Calculated properties

r²SCAN gives the Sc2Ca2Sb2P (1 0 0) surface (I4/mmm) (9.7 Å film) a surface energy σ of 0.6 J/m². GGA-PBEsol predicts that a neutral Mg-on-Al antisite in MgY3Pd2CuAl2 (Amm2) (36-atom cell) has a density of states N(E) averaged over approximately EF ± 0.4 eV of 0.633 states/eV per atom. GGA-PBEsol predicts that a neutral Ni vacancy (next to 10 Fe and 2 Ni) in Fe5Ni3 (Cmmm) (32-atom cell) has a density of states N(E) averaged over approximately EF ± 0.4 eV of 1.199 states/eV per atom, a spin polarisation in the vicinity of the Fermi level of -15.05 %, a M_tot per cell of 55.26 μB and a highest spin moment of any atom of 2.525 μB. rVV10 gives a sheet of Hf2TaS4Se2 (C2/m) (2 layers) a theoretical band gap Eg of 0.0 eV. GGA-PBEsol gives Hg substituting for Li in RbLiCrO4 (P63) (1 in 6) a M_tot per cell of 1 μB and a highest spin moment of any atom of 0.149 μB. GGA-PBEsol predicts that RhSbO4 (I41md) has a density of states N(E) averaged over approximately EF ± 0.4 eV of 0.221 states/eV per atom. GGA-PBEsol gives a neutral vacant yttrium site (Va_Y) in Mg3Y3CuGe2 (magnesium yttrium copper germanide) (P-62m) (27-atom cell, from the pure elements) a formation enthalpy of 3.1 eV. r²SCAN gives intermetallic Ru3Co2Al5 (P2/m) an a-axis lattice constant of 6.528 Å, a b-axis lattice constant of 2.944 Å, a c of 6.529 Å, a density of 7.358 g/cm³, a mean NN distance of 2.505 Å and an angle β between the conventional lattice vectors a and c of 90.01 degrees. r²SCAN gives Br substituting for Te (site 5 of 5) in Zn7Se2Te5 (Cm) (1 in 15) a theoretical widest gap in the density of states around EF of 1.016 eV and a theoretical E_gap (HOMO-LUMO) of 0.000 eV. r²SCAN predicts that wurtzite indium antimonide has an a-axis lattice constant of 4.624 Å and a c of 7.612 Å. In experiments on InSb (P63mc), a = 4.571, c = 7.522 Å (nanostructure, X-ray diffraction). GGA-PBEsol gives the (11-20) surface of KCrOsO6 (P312) (7.6 Å film) (remark: not the ground state) an EA of 5.2 eV. HSE gives intermetallic IrCo7Ni2 (C2/m) (remark: doubtful: it includes the strain energy of another functional's geometry) an E_form of -0.1 eV/atom. SevenNet-0+D3(BJ) (machine-learned potential) gives a neutral vacant gallium site (Va_Ga) (site 1 of 2) in InGa2AlAs4 (indium gallium aluminum arsenide) (Pmm2) (32-atom cell, from the pure elements) a formation enthalpy of 1.9 eV. r²SCAN predicts that a neutral hydrogen interstitial (H_i) in intermetallic Fe13Ga9 (C2/m) (44-atom cell, Fe-rich) has a formation enthalpy of 0.6 eV. HSE gives Sc2Te3 (C2/m) a theoretical band gap Eg of 0.6 eV. BLYP gives a lutetium dopant on an yttrium site (Lu_Y) (next to 2 Al, 10 Y and 1 Zn) in intermetallic Y8ZnAl2 (P-1) (1 in 24) (remark: doubtful: it includes the strain energy of another functional's geometry) a substitutional energy of 0.1 eV.